Simulation summary

* SrCa2Ni (Cmcm): r²SCAN+rVV10 magnitude of e²qQ/h at the Ca site 0.902 MHz, highest nuclear quadrupole resonance frequency of calcium 0.192 MHz, principal EFG component V_zz at the Ni site 1.75 ×10²¹ V/m², EFG asymmetry parameter η at the Ni site 0.70, magnitude of e²qQ/h at the Ni site 6.84 MHz, highest nuclear quadrupole resonance frequency of nickel 3.68 MHz
* C5H6O4 (P-1): r²SCAN+rVV10 electron occupation of the 2p subshell per carbon atom 2.5, band center ε_2p − E_VBM of occupied C states -4.33 eV, electron occupation of the 1s subshell per hydrogen atom 0.6, band center ε_1s − E_VBM of occupied H states -5.02 eV, electron occupation of the 2p subshell per oxygen atom 4.7, band center ε_2p − E_VBM of occupied O states -3.38 eV
* TlSrPS4 (Pnma): r²SCAN+rVV10 shifted to the HSE06 gap refractive index along the a axis at 589 nm 2.35, refractive index along the b axis at 589 nm 2.42, refractive index at 589 nm for light polarized along c 2.46
* AgGa5Se8 (C2): r2SCAN second-order elastic constant C11 71.5 GPa, second-order elastic constant C12 32.9 GPa, second-order elastic constant C13 14.4 GPa, second-order elastic constant C22 63.3 GPa, second-order elastic constant C23 33.2 GPa, second-order elastic constant C33 71.6 GPa
* Cu2WTe4 (I-42m): r²SCAN+rVV10 average net Bader charge per Cu atom 0.14 e, average net Bader charge per W atom 0.86 e, average net Bader charge per Te atom -0.29 e
* CuMg2Se3 (P6_3/mcm): r2SCAN Re ε_r at 633 nm wavelength 2.4, imaginary dielectric function ε_2(633 nm) 1.0
* ScCu8Ga3 (P3m1): r2SCAN hyperbolic bandwidth 0.00 eV, average interband ε₂ between 800 and 2500 nm 80
* SrCaSn2O6 (Pmc2_1): r2SCAN shortest Sn–O bond length 2.05 Å, shortest Ca–O bond length 2.36 Å, shortest Sr–O bond length 2.46 Å
* C5H6CdCl3N3O2 (C2/c): r²SCAN+rVV10 volume per atom 13 Å³ per atom [observed: volume 13.59 Å³/atom (150 K, diffraction)]
* Ba3Rh4Sb4 (Immm): r²SCAN+rVV10 net magnetic moment μ 0.0 μB per atom
* LaCoGa3 (I4mm): r2SCAN worst-axis ρ_0λ 34.1 ×10⁻¹⁶ Ω m²
* C8H7N5O2 (P-1): r²SCAN+rVV10 modulus of rigidity (G) 5.3 GPa, Young modulus 13.8 GPa, Poisson's coefficient ν 0.31, crystallographic density D_x 1.56 g/cc, bulk modulus −V(∂P/∂V) 11.2 GPa, elastic anisotropy index Aᵁ 4.8
* BaIr3Ge2 (P6/mmm): r2SCAN small-sphere absorption in water over the 400–700 nm range 22 μm²/μm³, small-sphere absorption in water over the 700–1350 nm range 4.1 μm²/μm³
* AgCuGa2Te2Se2 (C2): r²SCAN+rVV10 shifted to the HSE06 gap calculated absorption threshold measured from the band-gap energy 0.06 eV, threshold energy for direct absorption of 10 per micrometer 2.24 eV, coefficient of direct absorption for 589 nm light 7.2 per μm, maximum theoretical PV efficiency for a 0.5-micrometer-thick absorber (direct absorption only) 30.9 %
* Ca2Pd3Ag (P6_3/mmc): r2SCAN average interband ε₂ between 800 and 2500 nm 35
* La2IrAgGa (P2_1/m): r2SCAN L* value 78, colour parameter a* -1, b* coordinate in CIELAB colour space 6, chroma in the CIE L*a*b* colour space 6